Computed values

Q: What does GFN1-xTB (tight binding) give for CSi5 (P3m1, #156) (remark: without LO-TO splitting)?
A: The highest phonon wavenumber at q = 0 (without LO–TO splitting) is 636 cm-1.

Task: estimate the DFT-PBEsol result for ordered PbGe0.5Si2.5 (P3m1, #156) (remark: without LO-TO splitting).
Answer: highest phonon wavenumber at q = 0 (without LO–TO splitting) 437 cm-1

Q: What does DFT-PBEsol give for As3GaIn3Sb (Pm, #6) (+1.5% uniaxial deformation along [001]) (remark: without LO-TO splitting)?
A: The highest phonon wavenumber at q = 0 (without LO–TO splitting) is 223 cm-1.

Q: What does DFT-r2SCAN give for LuO4Y (Cm, #8) (remark: without LO-TO splitting)?
A: The highest phonon wavenumber at q = 0 (without LO–TO splitting) is 909 cm-1.

Task: estimate the MACE-MPA-0 (machine-learned potential) result for Ag2Sn3 (P-3m1, #164) (remark: without LO-TO splitting).
Answer: highest phonon wavenumber at q = 0 (without LO–TO splitting) 115 cm-1

Q: What does DFT-PBEsol give for Li2Se4SiZn (I-4, #82) (using the Li2CdSiSe4 cell parameters) (remark: without LO-TO splitting)?
A: The highest phonon wavenumber at q = 0 (without LO–TO splitting) is 394 cm-1.

Task: estimate the HISS result for MoO4Zn (P21/c, #14) (remark: without LO-TO splitting).
Answer: highest phonon wavenumber at q = 0 (without LO–TO splitting) 1075 cm-1
In the lab, MoO4Zn (P2/c) shows a highest zone-centre phonon of 878 cm⁻¹ (powder, FT-Raman).

Task: estimate the DFT-PBEsol result for AgLaPd2Pt2 (Imm2, #44) (using the SrPd2Pt2Ag cell parameters) (remark: without LO-TO splitting).
Answer: highest phonon wavenumber at q = 0 (without LO–TO splitting) 264 cm-1

Q: What does DFT-r2SCAN give for AgF6RbSi (P312, #149) (remark: without LO-TO splitting)?
A: The highest phonon wavenumber at q = 0 (without LO–TO splitting) is 705 cm-1.

Task: estimate the DFT-PBEsol result for KCuCl2 (I-42d) (+1.5% biaxial strain in the (001) plane) (remark: without LO-TO splitting).
Answer: highest phonon wavenumber at q = 0 (without LO–TO splitting) 268 cm-1

Task: estimate the r2SCAN+D3(BJ) result for Sn3S5Se (P31m) (+1.5% biaxial strain in the (0001) plane) (remark: without LO-TO splitting).
Answer: highest phonon wavenumber at q = 0 (without LO–TO splitting) 325 cm-1

Task: estimate the DFT-PBEsol result for AlN5Sb4 (R3m, #160) (using the In4AlN5 cell parameters) (remark: without LO-TO splitting).
Answer: highest phonon wavenumber at q = 0 (without LO–TO splitting) 654 cm-1

Q: What does DFT-PBEsol give for AgMnO2 (C2/m, #12) (biaxial ε∥ = -1%, (100) plane) (remark: not the ground state; without LO-TO splitting)?
A: The highest phonon wavenumber at q = 0 (without LO–TO splitting) is 601 cm-1.

Q: What does PET-OMat-S (machine-learned potential) give for AgGaPt2 (P4/mmm, #123) (remark: without LO-TO splitting)?
A: The highest phonon wavenumber at q = 0 (without LO–TO splitting) is 223 cm-1.

Q: What does DFT-PBEsol give for CoNb2Ni3 (R-3m, #166) (under an applied pressure of 2.5 GPa) (remark: without LO-TO splitting)?
A: The highest phonon wavenumber at q = 0 (without LO–TO splitting) is 405 cm-1.

Q: What does DFT-PBEsol give for AlRu3Ti2 (P4/mmm, #123) (remark: without LO-TO splitting)?
A: The highest phonon wavenumber at q = 0 (without LO–TO splitting) is 371 cm-1.

Q: What does DFT (LDA) give for VGe2 (I4/mmm) (remark: without LO-TO splitting)?
A: The highest phonon wavenumber at q = 0 (without LO–TO splitting) is 252 cm-1.

Task: estimate the PET-MAD-S 1.6 (machine-learned potential) result for Au3S2Te2V (Cmm2, #35) (remark: without LO-TO splitting).
Answer: highest phonon wavenumber at q = 0 (without LO–TO splitting) 364 cm-1

Q: What does DFT-PBEsol give for KTlCu4Nb2S8 (Pm) (remark: without LO-TO splitting)?
A: The highest phonon wavenumber at q = 0 (without LO–TO splitting) is 445 cm-1.

Q: What does DFT-PBEsol give for Mg2PtZn (P4/mmm) (remark: without LO-TO splitting)?
A: The highest phonon wavenumber at q = 0 (without LO–TO splitting) is 316 cm-1.

Task: estimate the PET-OMAD-S (machine-learned potential) result for SiVZr (P4/nmm, #129) (remark: without LO-TO splitting).
Answer: highest phonon wavenumber at q = 0 (without LO–TO splitting) 376 cm-1

Task: estimate the HSE06+D3 result for N (P-1, #2) (under an applied pressure of 2 GPa) (remark: doubtful: the differences between the cells may be largely numerical noise or rounding; without LO-TO splitting).
Answer: highest phonon wavenumber at q = 0 (without LO–TO splitting) 2561 cm-1
Experiment gives N2 (Pa-3) at ambient pressure a highest zone-centre phonon of 2328 cm⁻¹ (Raman).

Q: What does DFT-r2SCAN give for MgAs2 (I4122) (remark: without LO-TO splitting)?
A: The highest phonon wavenumber at q = 0 (without LO–TO splitting) is 288 cm-1.

Q: What does DFT-PBEsol give for ordered GaP0.6As0.4 (Imm2, #44) (remark: without LO-TO splitting)?
A: The highest phonon wavenumber at q = 0 (without LO–TO splitting) is 376 cm-1.